DFT results

When BaGa2SiS6 (alloy, R3) is measured, the band gap is 3.75 eV. With HSE06, we obtain for BaGa$_{2}$SiS$_{6}$ (#1) a computed least direct gap of 3.89 eV.
With HSE06, we obtain for YAl$_{3}$C$_{3}$ (#194) a computed least direct gap of 1.71 eV.
Calculations on Tl$_{2}$FeIF$_{4}$ (#123) with HSE06 yield a computed least direct gap of 1.69 eV.
Calculations on KNaTiO$_{3}$ (#15) with HSE06 yield a computed least direct gap of 5.52 eV, a density of 3.04 g/cm³ and an energy above competing phases of -16 meV/atom.
Calculations on Zr$_{2}$RhIrBi$_{2}$ (#115) with HSE06 yield a computed least direct gap of 1.36 eV.
Calculations on tantalum oxytrifluoride (TaOF$_{3}$) (#44) with HSE06 yield a computed least direct gap of 5.09 eV.
Calculations on Li2Hg2S3 (I-4m2) with HSE06 yield a computed least direct gap of 1.52 eV, a density of 5.67 g/cm³ and an energy above competing phases of 50 meV/atom.
Experiment gives AgGaSeS (alloy, I-42d) a band gap of 2.33 eV (nanostructure, UV-vis absorption edge extrapolation). Calculations on AgGaSeS (#24) with HSE06 yield a computed least direct gap of 1.83 eV, a density of 5.13 g/cm³ and an energy above competing phases of 5 meV/atom.
Experimentally, ThOSe (P4/nmm) has a band gap of 1.65 eV (single crystal, single-crystal optical absorption). With HSE06, we obtain for thorium oxyselenide (ThOSe) (#129) a computed least direct gap of 1.61 eV.
Calculations on Ruddlesden–Popper Sr$_{3}$Ti$_{2}$O$_{7}$ with HSE06 yield a computed least direct gap of 3.74 eV.
Calculations on CsAgO (#63) with HSE06 yield a computed least direct gap of 2.48 eV.
Calculations on Na2H(OH) (Pmmn) with HSE06 yield a computed least direct gap of 5.56 eV.
With HSE06, we obtain for Li$_{5}$AgAs$_{2}$ (#6) a computed least direct gap of 1.24 eV and a density of 4.05 g/cm³.
Calculations on MnPtO$_{3}$ (#161) with HSE06 yield a computed least direct gap of 1.57 eV.
With HSE06, we obtain for TlFeO2 (No. 122) a computed least direct gap of 3.30 eV.
Calculations on K5Au2AsO4 (P-42m) with HSE06 yield a computed least direct gap of 1.33 eV.